First-principles data

r2SCAN+rVV10 run on Dy2Pd3Sb4 (#100), spin polarization neglected finished: average volume per atom = 22.0 Å^3/atom
r2SCAN+rVV10 run on PtWSe4 (#164) (remark: the magnetic order is undecided) finished: total magnetic moment per atom = 0.00 μ_B/atom
r2SCAN run on Co6Ir (R-3m) finished: average volume per atom = 11.6 Å^3/atom
r2SCAN run on CsRuO4(O2)Cl (P-1) finished: largest atomic magnetic moment = 0.56 μB, spontaneous magnetization = 0.00 T, energetic preference for ferromagnetism over the lowest-lying alternative ordering = -10 meV per magnetic atom
r2SCAN run on Zn2Al2O5 (#12) finished: density ρ = 4.97 g/cm³, ΔE vs. competing phases = 50 meV per atom, E_coh = 5.27 eV atom⁻¹
r2SCAN run on Zn2MoSiN4 (#194) finished: formation energy per atom = -0.42 eV atom⁻¹
r2SCAN+U run on Cr3O5 (#15) finished: formation energy per atom = -2.25 eV atom⁻¹
vdW-DF-cx run on BaSbSeS2 (#14) finished: density ρ = 4.91 g/cm³, ΔE vs. competing phases = 31 meV per atom, N(E_F) = 0.28 per eV per atom
r2SCAN run on Sc3MoN5 (#12) finished: density ρ = 4.87 g/cm³, ΔE vs. competing phases = 74 meV per atom, E_coh = 6.16 eV atom⁻¹, N(E_F) = 0.16 per eV per atom
r2SCAN run on PtBe (#123) finished: shear modulus = 95 GPa, modulus of elasticity = 250 GPa
r2SCAN run on Fe6Co2Rh3Ga (#10) finished: formation energy per atom = -0.24 eV atom⁻¹
r2SCAN+rVV10 run on Y2Te2S (#62) finished: formation energy per atom = -1.82 eV atom⁻¹
r2SCAN run on AuSn2 (#64), spin polarization neglected finished: average volume per atom = 24.6 Å^3/atom; vs measured: AuSn2 (Pbca): volume = 23.88 Å³/atom (diffraction)
r2SCAN+rVV10 run on K4NaBi11Fe12O38 (I-4m2) finished: largest atomic magnetic moment = 3.74 μB, spontaneous magnetization = 0.00 T, energetic preference for ferromagnetism over the lowest-lying alternative ordering = -221 meV per magnetic atom
r2SCAN run on SrSiF6 (#132) finished: average volume per atom = 12.6 Å^3/atom
r2SCAN run on In2Ta2O5 (#63) finished: formation energy per atom = -2.28 eV atom⁻¹
r2SCAN run on InNbS2 (#187) finished: formation energy per atom = -1.01 eV atom⁻¹
HSE06 run on Zn4B6O13 (I-43m) finished: calculated energy gap = 5.46 eV; vs measured: band gap = 5.82 eV (powder, absorption spectroscopy)
r2SCAN+U run on La5Ti3O12 (#14) (remark: the magnetic order is undecided) finished: largest atomic magnetic moment = 0.67 μB, spontaneous magnetization = 0.04 T, energetic preference for ferromagnetism over the lowest-lying alternative ordering = -9 meV per magnetic atom
r2SCAN run on Mg5SiP2 (#15) finished: formation energy per atom = -0.56 eV atom⁻¹
r2SCANh run on CsCl-type CsAu (#221) finished: formation energy per atom = -0.36 eV atom⁻¹
r2SCAN run on Y2VMnC3 (C2/m), (10-1) surface finished: surface energy σ = 1.88 J/m^2
r2SCAN run on La3CuO5 (#11) finished: average volume per atom = 17.4 Å^3/atom
r2SCAN run on GaRuO4 (#14) finished: average volume per atom = 10.3 Å^3/atom
r2SCAN+rVV10 run on GaNbTe3 (#12) finished: average volume per atom = 28.7 Å^3/atom
r2SCAN+rVV10 run on CuNiFeS4 (#74) finished: density ρ = 4.78 g/cm³, E_coh = 4.22 eV atom⁻¹, N(E_F) = 0.326 per eV per atom
r2SCAN+rVV10 run on MgTa2O6 (#60) finished: calculated energy gap = 3.67 eV; vs measured: MgTa2O6 (P42/mnm): optical gap = 4.28 eV (at an unstated temperature, from the absorption edge in transmission, on a single crystal)
HSE06 run on CuO (#15) finished: average altermagnetic splitting ⟨ΔE⟩ from HSE06 = 0.081 eV
r2SCAN run on GeW2O6 (#139) finished: formation energy per atom = -1.76 eV atom⁻¹
HSE06 run on Y2NiSiO6 (#14) finished: calculated lowest direct bandgap = 5.39 eV, density ρ = 5.81 g/cm³
r2SCAN+rVV10 run on Ac2O2Se (#194) finished: bulk modulus B = 92 GPa
r2SCAN+rVV10 run on Ti2VTeSe4 (P63/mmc) finished: total magnetic moment per atom = 0.00 μ_B/atom